* MgIn2Cl4 [C2/m]: rVV10 (remark: without LO-TO splitting) highest Γ-point phonon frequency 281 cm⁻¹
* ScTiP2 [#166], at 15 GPa: HSE06 (remark: without LO-TO splitting) highest Γ-point phonon frequency 445 cm⁻¹
* CaAuZn2Si [I4mm], -3.6% uniaxial strain along [100]: HISS (remark: without LO-TO splitting) highest Γ-point phonon frequency 339 cm⁻¹
* zeta′-Au5Sn, at 20 GPa: vdW-DF-cx (remark: without LO-TO splitting) highest Γ-point phonon frequency 205 cm⁻¹
* Cd5ZnS4Te2 [#156]: PET-OMat-S (machine-learned potential) (remark: without LO-TO splitting) highest Γ-point phonon frequency 295 cm⁻¹
* BaLuO6Br [P312]: r2SCAN (remark: without LO-TO splitting) highest Γ-point phonon frequency 633 cm⁻¹
* K3F2Br [#71], +1.5% uniaxial strain along [100]: SevenNet-0 (machine-learned potential) (remark: without LO-TO splitting) highest Γ-point phonon frequency 213 cm⁻¹
* NbNi4 [#87]: MACE-MPA-0 (machine-learned potential) (remark: without LO-TO splitting) highest Γ-point phonon frequency 220 cm⁻¹
* NiGe3Se2Te2 [Cm], on the lattice of SnGe3Se2Te2: PET-OMat-S (machine-learned potential) (remark: without LO-TO splitting) highest Γ-point phonon frequency 216 cm⁻¹
* hafnium titanate [#113]: PBEsol (remark: without LO-TO splitting) highest Γ-point phonon frequency 794 cm⁻¹
* Ta3MoSi2 [#65]: r2SCAN (remark: without LO-TO splitting) highest Γ-point phonon frequency 356 cm⁻¹
* BaSrLaTaO6 [#8]: r2SCAN (remark: without LO-TO splitting) highest Γ-point phonon frequency 779 cm⁻¹
* In2GaTeSe2 [P3m1], -1.6% uniaxial strain along [11-20]: rVV10 (remark: without LO-TO splitting) highest Γ-point phonon frequency 240 cm⁻¹
* 9R-zinc sulfide [#160]: r2SCAN (remark: without LO-TO splitting) highest Γ-point phonon frequency 339 cm⁻¹ [experiment: ZnS (F-43m): highest zone-centre phonon = 277 cm⁻¹ (Raman scattering at room temperature)]
* Ca2MgH6 [#164]: PBEsol+D3(BJ) (remark: without LO-TO splitting) highest Γ-point phonon frequency 1412 cm⁻¹
* Sr4Ti3O10 [I4/mmm], +1% biaxial strain in the (001) plane: PBEsol (remark: without LO-TO splitting) highest Γ-point phonon frequency 742 cm⁻¹